Calculated properties

Calculations on YMn₃Al₃GaO₁₂ (R3̄, rhombohedral) with HSE06 hybrid DFT (remark: not the ground state) yield an average volume per atom of 9 Å³ per atom.
With MACE-MPA-0 (machine-learned potential), we obtain for t-zirconium(IV) oxide an average volume per atom of 12 Å³ per atom. In experiments on it, the volume is 11.13 Å³/atom (diffraction).
Calculations on digallium tetraiodide (C2, monoclinic) with DFT-LDA yield an average volume per atom of 35 Å³ per atom. Measurements on GaI2 (R3c) find a volume of 39.97 Å³/atom (diffraction).
With HSE06 hybrid DFT, we obtain for Hf₂ZrVMn₂Si₄ (Cm, monoclinic) an average volume per atom of 15 Å³ per atom.
Calculations on InSnBi intermetallic (F4̄3m, cubic) with PET-OMat-S (machine-learned potential) yield an average volume per atom of 35 Å³ per atom.
With HSE06 hybrid DFT, we obtain for orthorhombic perovskite magnesium titanium trioxide an average volume per atom of 10 Å³ per atom. Measurements on MgTiO3 (R-3) find a volume of 10.25 Å³/atom (diffraction).
With PET-OMAD-S (machine-learned potential), we obtain for Zr₄CN₂ (Imma, orthorhombic) an average volume per atom of 14 Å³ per atom.
With SCAN+rVV10, we obtain for Sn₃PbSe₂Te₂ (Fmm2, orthorhombic) an average volume per atom of 31 Å³ per atom.